DFT results

ScAlN2 [R-3m, No. 166] (at 12 GPa) was studied in MACE-MPA-0+D3(BJ) (machine-learned potential), where its atomic volume equals 9.3 Å^3/atom. Within DFT-PBE, Si2CN4 [Aea2, No. 41] (+2% biaxial strain parallel to (001)) is found to have an atomic volume of 13.9 Å^3/atom. Within PW91, ScTaIn2As2 [F222] (+0.75% biaxial strain in the (001) plane) is found to have an atomic volume of 20.2 Å^3/atom. diamond cubic silicon [Fd-3m, No. 227] was studied in DFT-PBEsol, where its atomic volume equals 20.0 Å^3/atom. Experimentally, it has a volume of 20.02 Å³/atom (300 K, diffraction).